Computed values

NaCl-type tin antimonide by DFT (r2SCAN) → elastic Debye temperature 227.2 K; vs experiment: SnSb (rhombohedral, incommensurately modulated superlattice, R-3m): Debye temperature = 208 K (calorimetric, specific heat)
YZr3B8 in P6/mmm by PET-OMAD-S (machine-learned potential) → elastic Debye temperature 854.2 K